First-principles data

Q: What does PBE0 give for HfI₂Br (space group Amm2)?
A: The theoretical band gap is 1.69 eV.

Q: What does r2SCAN give for KLiOs₂O₆ (space group P6₃/mmc)?
A: The density is 6.63 g/cm³ and the cohesive energy is 5.04 eV/atom.

Q: What does r2SCAN give for K₂TlBi (space group Fm3̄m)?
A: The volume is 36.6 Å³ per atom.

Task: estimate the r2SCAN result for Mn₂TiGa (space group Fm3̄m).
Answer: magnetic moment 1.20 μB per atom

Task: estimate the r²SCAN+U result for BaFe₂Si₂O₈ (space group P3̄).
Answer: magnetic moment 0.00 μB per atom

Q: What does r²SCAN+U give for CoFe2GeO6 (space group R3)?
A: The largest atomic moment is 3.94 μB, the magnetisation is 0.82 T and the lead of parallel spins over the best other order is -63 meV per magnetic atom.

Task: estimate the HSE06 result for Cs3ZnBr5 (space group I4/mcm).
Answer: theoretical least direct gap 5.08 eV

Q: What does r2SCAN give for Ba₂MnReO₆ (space group Fm3̄m)?
A: The formation energy is -2.51 eV per atom.

Q: What does r2SCAN give for nickel orthotellurate (Ni₃TeO₆) (space group R3) (remark: the magnetic order is undecided)?
A: The magnetic moment is 0.00 μB per atom.

Q: What does r2SCAN give for MnFe2N3 (space group I-4m2)?
A: The density is 5.32 g/cm³, the energy above competing phases is 37 meV/atom, the cohesive energy is 4.75 eV/atom and the states at Fermi level is 0.22 per eV per atom.

Task: estimate the r2SCAN result for nickel digermanide (NiGe₂) (space group Fm3̄m).
Answer: density 7.39 g/cm³, energy above competing phases 63 meV/atom, cohesive energy 4.25 eV/atom and states at Fermi level 0.34 per eV per atom

Q: What does r²SCAN+rVV10 give for Cs₄Br₂ClF (space group I4/mmm)?
A: The density is 4.56 g/cm³, the energy above competing phases is 73 meV/atom and the cohesive energy is 3.31 eV/atom.

Q: What does r2SCAN give for Cu₄FeGe₂S₇ (space group C2)?
A: The formation energy is -0.45 eV per atom.

Q: What does r²SCAN+U fit to orders, Monte Carlo give for cobalt trifluoride (CoF₃) (space group C2/c)?
A: The Néel temperature by the fit to orders is 370 K.
As measured, CoF3 (perovskite) has a Néel temperature of 460 K.

Q: What does r²SCAN+rVV10 give for Na6VI8 (space group Fm-3m)?
A: The density is 3.95 g/cm³, the energy above competing phases is 18 meV/atom and the cohesive energy is 2.89 eV/atom.

Q: What does r²SCAN+rVV10 give for NaBaSb (space group P-62m)?
A: The formation energy is -1.07 eV per atom.

Q: What does r2SCAN give for CaPtAs (space group I4₁md)?
A: The density is 8.00 g/cm³, the energy above competing phases is 7 meV/atom, the cohesive energy is 4.69 eV/atom and the states at Fermi level is 0.35 per eV per atom.

Task: estimate the r²SCAN+rVV10 result for Fe3VS4 (space group P63mc).
Answer: largest altermagnetic splitting 0.22 eV and lead of the best altermagnetic order over the best other 56.7 meV per magnetic atom

Q: What does r2SCAN give for AgHg₂GaF₆ (space group P1̄)?
A: The magnetic moment is 0.00 μB per atom.

Task: estimate the r²SCAN+U+rVV10 result for NiCo(OH)₆ (space group P1).
Answer: largest atomic moment 1.65 μB, magnetisation 0.00 T and lead of parallel spins over the best other order -14 meV per magnetic atom

Q: What does r2SCAN give for Na₃Li₅F₈ (space group F222)?
A: The magnetic moment is 0.00 μB per atom.

Task: estimate the r²SCAN+rVV10 result for dicobalt phosphide (Co₂P) (space group Amm2).
Answer: volume 10.6 Å³ per atom
Measurements on Co2P (Pnma) find a volume of 10.92 Å³/atom (diffraction).

Q: What does r²SCAN+rVV10 give for Ac4Te5S (space group P21/m)?
A: The density is 7.34 g/cm³, the energy above competing phases is 18 meV/atom and the cohesive energy is 5.11 eV/atom.

Task: estimate the PBEsol against the same structure result for YPtAl (space group P6̄2m) (compare: structure).
Answer: energy in PBEsol above the lower structure in its try's report 27 meV per atom

Task: estimate the HSE06 result for T′-phase lanthanum cuprate.
Answer: volume 14.3 Å³ per atom
In experiments on La2CuO4 (Cmce), the volume is 13.63 Å³/atom (diffraction).

Task: estimate the r2SCAN result for trimanganese silicide (Mn₃Si) (space group Pm3̄m).
Answer: largest atomic moment 3.36 μB, magnetisation 0.37 T, size of the spin polarisation at Fermi level 4 % and lead of parallel spins over the best other order -119 meV per magnetic atom
When Mn3Si (Heusler type, Fm-3m) is measured, the ordered moment is 2 μB (for Mn, Mn I site, approximate).

Task: estimate the r²SCAN+U result for Na₄FeAu₃O₈ (space group C2/m).
Answer: magnetic moment 0.00 μB per atom

Task: estimate the HSE06, on the structure from r²SCAN0 result for BeH2B2O5 (space group P1).
Answer: electronic permittivity in HSE06 2.78

Task: estimate the HSE06 result for Cs₂Au₄SbP (space group I4̄m2).
Answer: theoretical least direct gap 1.89 eV, density 6.46 g/cm³ and energy above competing phases -53 meV/atom

Q: What does r2SCAN give for ScCu₂Si₂ (space group I4/mmm)?
A: The density is 5.23 g/cm³, the energy above competing phases is -37 meV/atom, the cohesive energy is 4.76 eV/atom and the states at Fermi level is 0.20 per eV per atom.

Q: What does r²SCAN+rVV10 give for AgTaSe₃ (space group Pnma)?
A: The volume is 24.6 Å³ per atom.

Q: What does PBE give for Li2FeCrO4 (space group Imma)?
A: The volume is 9.0 Å³ per atom.